Computed values

Ag2CuPO4 (P1), +1.6% uniaxial strain along [001] by HSE06 → largest Ag–ligand distance in the first coordination shell 2.766 Å
CdO (Fm-3m), -0.8% biaxial strain in the (001) plane by r2SCAN → cell volume per atom 13.1 Å^3/atom; vs observed: unstrained CdO (Fm-3m): volume 12.95 Å³/atom (diffraction)
PtAu4Zn4 (I4/mmm) by vdW-DF3-opt2 → calculated E_g 0.00 eV
Ti2Ag3 (Cmcm) by SCAN+rVV10 → density of states N(E) averaged over approximately E_F ± 0.2 eV 0.519 states/eV per atom, electron spin polarization in an energy window around E_F 2.65 %, largest single-site spin moment (m_max) 0.892 μ_B
Pd3Ag6Sn2Bi (P3m1) by PBEsol → cell volume per atom 18.0 Å^3/atom
stillwellite-type lead borophosphate by MACE-MPA-0 (machine-learned potential) → lowest zone-center optical phonon frequency (negative if imaginary) -38.10 cm⁻¹
Ni3Si (trinickel silicide) (Pm-3m), +2% biaxial strain in the (110) plane by MS-PBEl → cell volume per atom 10.7 Å^3/atom
MgTl2Se4 (P-42m) by PBEsol → cell volume per atom 28.7 Å^3/atom
ZrMnPt2 (P4/mmm) by LDA (VWN) → magnetization M 0.71 μB per atom
In4Pd6SnPb (C2/m) by PBEsol → density of states N(E) averaged over approximately E_F ± 0.4 eV 0.319 states/eV per atom
ZrMo6P4 (P-6m2), on the lattice of ZrFe6P4 by TASK → density of states N(E) averaged over approximately E_F ± 0.4 eV 0.591 states/eV per atom
C3H5NTe2 (P-1), at 2 GPa by rVV10 → calculated E_g 1.59 eV